Calculated properties

Compound	Symmetry	Functional	Remark	Compressional wave velocity vp [km/s]	Transverse elastic wave velocity [km/s]	Debye temperature TD [K]	observed
SmPd2Al3 intermetallic	P6/mmm, #191	DFT-r2SCAN	-	5.50	3.09	392	-
YAG garnet	-	BLYP	-	8.27	4.84	710	longitudinal speed of sound = 8.52 km/s (garnet, 298 K, zero-pressure intercept of fit to high-pressure data, sideband fluorescence), transverse speed of sound = 4.95 km/s (Voigt-Reuss-Hill average of measured elastic constants), Debye temperature = 750 K (single crystal)
LaTi2Al20	Fd-3m	optB88-vdW	-	7.02	4.26	539	-
lutetium nickel carbide LuNiC2	Amm2, #38	r²SCAN+rVV10	-	5.94	3.45	503	LuNiC2 (monoclinic CDW superstructure, Cm): Debye temperature = 500 K (single crystal, calorimetric, low temperature specific heat)
CaMgSi	Pnma	BLYP	-	6.65	4.13	472	-
hexagonal WC	P-6m2	RPBE	-	6.96	4.24	631	longitudinal speed of sound = 7.18 km/s (ceramic, 98.5% dense, sound velocity measurement), transverse speed of sound = 4.4 km/s (ceramic, 98.5% dense, sound velocity measurement), Debye temperature = 453 K
galena (lead sulfide)	Fm-3m, #225	OFR2	-	3.70	2.07	223	longitudinal speed of sound = 3.649 km/s (295 K, Voigt-Reuss-Hill average of measured elastic constants), transverse speed of sound = 1910 m/s (NaCl type), Debye temperature = 227 K (cubic, single crystal)
thiospinel manganese thiochromite	-	DFT-PBEsol	-	5.72	2.95	380	-
AlB2-type tantalum diboride	-	rev-vdW-DF2	-	6.83	4.01	630	Debye temperature = 545 K
hexagonal close-packed zirconium	-	revPBE+D3	-	4.63	2.27	269	longitudinal speed of sound = 4.65 km/s (polycrystal, 293 K), transverse speed of sound = 2.25 km/s (polycrystal, 293 K), Debye temperature = 291 K (compiled low-temperature limit)
spinel cadmium chromium selenide	Fd-3m, #227	vdW-DF-cx	-	4.28	2.03	241	Debye temperature = 360 K (spinel, 90 K)
A15 Nb3Au	-	vdW-DF2	-	4.56	2.06	247	Debye temperature = 253 K (by calorimetry)
zinc-blende AlP	F-43m	r²SCAN+D4	-	8.26	4.68	562	Debye temperature = 687 K (300 K)
Laves phase RbBi2	-	DFT-r2SCAN	-	2.47	1.16	117	Debye temperature = 127 K (single crystal, calorimetric, low-temperature specific heat)
Lu	P63/mmc	DFT-PBE	-	3.00	1.79	192	longitudinal speed of sound = 2.765 km/s (293 K), transverse speed of sound = 1.574 km/s (293 K), Debye temperature = 185 K (hcp)
HfRh intermetallic	Pm-3m, #221	PBE+D3	-	4.02	1.33	158	HfRh (phase not stated): Debye temperature = 270 K (calorimetric, annealed 3 h at 1600 °C, low-temperature specific heat)
thiospinel CuV2S4	-	optB88-vdW	-	5.86	2.87	373	-
BaSn5 intermetallic	P6/mmm, #191	RPBE	-	2.77	1.42	147	Debye temperature = 182 K (roughly, from the low-temperature heat capacity, on a single crystal)
paraelectric cesium dihydrogen phosphate	-	revTPSS	-	3.14	1.66	207	-
layered LiVO2	-	BLYP	-	7.14	4.05	628	-
chalcopyrite copper iron sulfide	-	PBE+D3	D3 may have made this false	4.92	2.13	277	longitudinal speed of sound = 4.72 km/s (tetragonal chalcopyrite, ceramic, 300 K, ultrasonic 5 MHz transducer), transverse speed of sound = 2.536 km/s (tetragonal chalcopyrite, ceramic, 300 K, ultrasonic 5 MHz transducer), Debye temperature = 319 K (tetragonal chalcopyrite, ceramic, 300 K, from elastic constants, derived from ultrasonic sound velocities)
RuIn3 intermetallic	P42/mnm, #136	vdW-DF3-opt2	-	4.36	2.47	288	Debye temperature = 258 K (single crystal, calorimetric, specific heat)
rocksalt lanthanum nitride	-	r²SCAN+D3	-	5.82	3.27	410	Debye temperature = 300 K (B1, calorimetric, computed per mole of metal atoms only, low-temperature specific heat)
C16 Zr2Ni	I4/mcm, #140	DFT-PBEsol	-	4.63	1.79	227	longitudinal speed of sound = 4.3 km/s (tetragonal CuAl2-type, 300 K, ultrasonic sound velocity), transverse speed of sound = 1.801 km/s (tetragonal CuAl2-type, 300 K, ultrasonic sound velocity), Debye temperature = 216 K (CuAl2 type)